{"formula": "GaIrFe2", "sg": "F-43m, no. 216", "xc": "r2SCAN", "largest atomic moment [μB]": 2.98, "magnetisation [T]": 1.30, "size of the spin polarisation at Fermi level [%]": 45, "lead of parallel spins over the best other order [meV per magnetic atom]": 128}
{"formula": "NaCN2H", "sg": "Pbcm, no. 57", "xc": "r²SCAN+rVV10", "shear modulus [GPa]": 18, "Young's modulus [GPa]": 46}
{"formula": "Sr4H7", "sg": "P-43m", "xc": "r2SCAN", "formation energy [eV per atom]": -0.58}
{"formula": "CaK2Br4", "sg": "Pbam, no. 55", "xc": "r2SCAN", "volume [Å³ per atom]": 34.7}
{"formula": "MnLi2GeO4", "sg": "Pmn21, no. 31", "xc": "r²SCAN+U", "volume [Å³ per atom]": 11.1}
{"formula": "Ge3Te4", "sg": "R-3m, no. 166", "xc": "the RPA on formation and cohesion (on r²SCAN's orbitals)", "formation energy by the RPA [eV per atom]": 0.03, "cohesive energy by the RPA [eV per atom]": 2.90}
{"formula": "orthorhombic VCrO4", "xc": "r²SCAN+U", "bulk modulus [GPa]": 109, "lab value": "bulk modulus 63 GPa (orthorhombic VCrO4-type (phase III), 300 K, high-pressure powder XRD)"}
{"formula": "orthorhombic MnCoSi", "sg": "Pnma", "case": "(101) surface", "xc": "r2SCAN", "work function [eV]": 4.38}
{"formula": "Sn4RuMn", "sg": "I422, no. 97", "xc": "r2SCAN", "formation energy [eV per atom]": -0.07}
{"formula": "FeSr3O6", "sg": "P21/c, no. 14", "case": "(1 1 -3) facet", "xc": "r2SCAN", "work function [eV]": 4.90}
{"formula": "C15 HfCo2", "sg": "Fd-3m", "case": "(331) surface", "xc": "r2SCAN", "surface energy [J/m²]": 2.57}
{"formula": "ZrHf2N4", "sg": "Pnma, no. 62", "case": "(2 0 1) facet", "xc": "r²SCAN+rVV10", "remark": "perhaps lowered by a distortion", "surface energy [J/m²]": 2.10}
{"formula": "FeNi2SbO6", "sg": "R3, no. 146", "xc": "r²SCAN+U", "net magnetic moment [μB per atom]": 0.00}
{"formula": "Al2RhNi", "sg": "P4/mmm, no. 123", "xc": "r2SCAN", "shear modulus [GPa]": 90, "Young's modulus [GPa]": 233}
{"formula": "arsenopyrite-type RuSbS", "xc": "r²SCAN+rVV10", "density [g/cm³]": 7.70, "energy above competing phases [meV/atom]": -36, "cohesive energy [eV/atom]": 4.74, "lab value": "density 7.76 g/cm³ (arsenopyrite type, 298 K, X-ray density)"}
{"formula": "Mg3WN4", "sg": "Pmn21", "xc": "AMSET (on r²SCAN's bands)", "mobility of electrons in the cell [cm²/(V s)]": 5.5, "mobility of holes in the cell [cm²/(V s)]": 9.1}